Simulation summary

- tetragonal Na2I3BrF2 (I4mm): r²SCAN+D3(BJ) (remark: doubtful: it includes the strain energy of another functional's geometry) E_f -1.4 eV per atom
- Na2MgBr2Cl2 (I4/mmm): PET-MAD-S 1.6 (machine-learned potential) volume 26 Å3/atom
- trigonal NbTiCrN3 (P3m1), (10-10) biaxial strain, ε = +1.5%: PBEsol net magnetic moment μ 0.4 μ_B/atom
- orthorhombic Ni7PtCoFe3 (Pmmm), +1% equibiaxial strain in (001), other strain components zero: MACE-MPA-0 (machine-learned potential) strain-induced change in total energy 3.199 meV/atom, mean in-plane stress (negative in compression) 4.276 GPa
- C13H10N4O5 (C2), +1.5% biaxial strain in the (010) plane: rVV10 (remark: doubtful) conduction-band effective mass 3.92 m_e
- tetragonal Al3GaPt4La2 (P-4m2): r²SCAN (remark: without LO-TO splitting) top zone-centre optical mode 325 cm⁻¹
- GeSi7 (Cm), +1.6% biaxial strain in the (010) plane, other dimensions held: r²SCAN theoretical smallest direct gap 1.081 eV
- SrCrO2 (P4/mmm), +2% biaxial strain in the (100) plane, other dimensions held: SevenNet-l3i5 (machine-learned potential) strain-induced change in total energy 8.306 meV/atom, mean in-plane stress (negative in compression) 4.447 GPa
- Al3B3Sb4As2 (P3m1): LDA volume 21 Å3/atom
- orthorhombic InAlGa4N6 (Cmmm), uniaxially strained by +1.6% along [001]: HSE06 theoretical bandgap 1.4 eV
- chalcopyrite-type CuPN2, (001) biaxial strain, ε = -2.4%: r²SCAN median photon energy of the optical transitions 8.453 eV, strain-induced change in total energy 11.06 meV/atom, mean in-plane stress (negative in compression) -7.664 GPa
- orthorhombic PdLaSi2 (Cmcm), (001) biaxial strain, ε = +0.75%: CHGNet 0.3.0 (machine-learned potential) strain-induced change in total energy 0.652 meV/atom, mean in-plane stress (negative in compression) 0.701 GPa
- trigonal Zn2YbP2 (P-3m1): r²SCAN Voigt–Reuss–Hill shear modulus 49.31 GPa, E_Hill 122.4 GPa, elastic tensor component C11 156.2 GPa, elastic tensor component C12 49.61 GPa, elastic tensor component C13 41.87 GPa, elastic tensor component C33 132.6 GPa
- Ru4Pd4Ni (I4/mmm), +3% uniaxial strain along [001]: LDA (VWN) density of states within about 0.2 eV of the Fermi energy 1.500 states/eV per atom
- orthorhombic FePt (iron platinum) (Pmma): LDA net magnetic moment μ 0.0 μ_B/atom; vs lab value: FePt (L1_0, P4/mmm): saturation moment per atom 1.7 μB (approximate value, magnetometry)
- orthorhombic Al7Ti2Pt5 (Cmmm): BEEF-vdW theoretical bandgap 0.0 eV
- CoPt (P-3m1), -0.5% biaxial strain in the (0001) plane: LAK density of states within about 0.2 eV of the Fermi energy 0.671 states/eV per atom, mean carrier speed at the Fermi energy 4.905 10⁵ m/s, near-E_F spin polarization -46.69 %, largest atomic spin magnetic moment 2.146 μB, strain-induced change in total energy 0.864 meV/atom, mean in-plane stress (negative in compression) -2.072 GPa; vs lab value: CoPt (P4/mmm): ordered moment 1.7 μB (for Co, on a powder)
- cubic PdCs2F6 (Fm-3m): PET-OMat-S (machine-learned potential) volume 22 Å3/atom; vs lab value: volume 20.25 Å³/atom (diffraction)
- rhombohedral ZnTa2C (R-3m), in the Mo2ZnC lattice: PBEsol elastic tensor component C13 180.6 GPa, elastic tensor component C33 384.9 GPa, elastic tensor component C44 143.5 GPa, ν_VRH 0.308, longitudinal sound velocity v_l (polycrystalline) 5.537 km s⁻¹, S-wave velocity of the polycrystalline material 2.919 km s⁻¹
- orthorhombic silver aluminate, (001) biaxial strain, ε = +1%: PBEsol volume 13 Å3/atom; vs lab value: unstrained AgAlO2 (Pna21): volume 12.73 Å³/atom (diffraction)
- ZrSn2S4Se2 (Cm): HSE06+D3 theoretical bandgap 1.2 eV
- monoclinic C34H28N4 (C2/m), under 6 GPa: rVV10 volume 8 Å3/atom; vs lab value: C34H28N4 (C2/m) at ambient pressure: volume 10.25 Å³/atom (296 K, diffraction)
- cubic CoTa (Pm-3m), (001) biaxial strain, ε = -2%: PBEsol (remark: not the ground state; doubtful) density of states within about 0.2 eV of the Fermi energy 1.403 states/eV per atom, E_MCA (positive: easy axis, negative: easy plane) 0.451 meV/atom, uniaxial magnetocrystalline anisotropy constant K_u (positive for easy axis) 5.162 MJ/m³, strain-induced change in total energy -2.517 meV/atom
- monoclinic Pt2TiSe5Te (Cm), in the ZrPt2Se5Te lattice: rev-vdW-DF2 (remark: doubtful: the gap is so narrow that the bands may be crossed or inverted) theoretical smallest direct gap 0.169 eV